Calculated properties

Formula, Space group, System, expt., Theory, Remark, Result
cubic double perovskite TaPb2ScO6, -, -, -, PBE0, -, theoretical E_gap 4.85 eV
tetragonal Tl3BrI2, "P4/mmm, no. 123", -, -, LDA, -, lowest zone-center optical phonon frequency (negative if imaginary) 17.13 cm⁻¹
tetragonal In6LaLi, "P4/mmm, no. 123", +2% uniaxial strain along [110], -, MACE-MPA-0 (machine-learned potential), -, lowest zone-center optical phonon frequency (negative if imaginary) 44.00 cm⁻¹
GeSiO2S2, C2, -, -, PBEsol, without LO-TO splitting, ω_max(Γ) 1025 cm⁻¹
tetragonal Cu9NiPt2, "P4/mmm, no. 123", -2% biaxial strain in the (110) plane, -, LDA, -, out-of-plane strain ε⊥ for the (110) orientation 2.249 %
rhombohedral Cd4KP3, "R-3m, no. 166", +3% biaxial strain in the (0001) plane, -, LDA, -, theoretical E_gap 0.00 eV
CsKBrI, P4mm, -, -, PET-OMAD-S (machine-learned potential), -, V/N 46.2 A^3/atom
orthorhombic NiPdCsF5, "Imma, no. 74", -, -, PBE+U, -, lattice constant a 6.666 Å; lattice parameter b 7.579 Å; lattice constant c 10.68 Å
hexagonal Mo3VZr2, "P6_3/mmc, no. 194", -, -, PBE, -, highest spin moment of any atom 0.000 μB
orthorhombic NbLa3O7, "Cmcm, no. 63", -3.6% biaxial strain in the (001) plane, -, PET-OMat-S (machine-learned potential), -, strain-induced change in total energy 30.07 meV per atom; mean in-plane normal stress in the tension-positive convention -9.173 GPa
cubic AuLi2Sb, "F-43m, no. 216", on the lattice of Li2AgSb, -, r2SCAN, -, density of states N(E) averaged over approximately EF ± 0.2 eV 0.055 states/eV per atom
argutite (germanium(IV) oxide), -, -1% uniaxial strain along [001], "unstrained GeO2 (rutile, P42/mnm): band gap = 4.6 eV (single crystal, spectroscopic ellipsometry)", HSE06@PBE, -, theoretical E_gap 3.58 eV
BaSc2Si2O8, P-3, -, -, PBE, -, electron effective mass m* 0.55 m0
WC-type VN, P-6m2, +3% uniaxial strain along [1-100], -, rSCAN, -, density of states N(E) averaged over approximately EF ± 0.2 eV 0.114 states/eV per atom
monoclinic MoSnSe4, "P2/m, no. 10", -, -, rev-vdW-DF2, -, V/N 23.5 A^3/atom
tetragonal ReWO6, "P4/mbm, no. 127", -, -, PET-OMAD-S (machine-learned potential), -, V/N 13.3 A^3/atom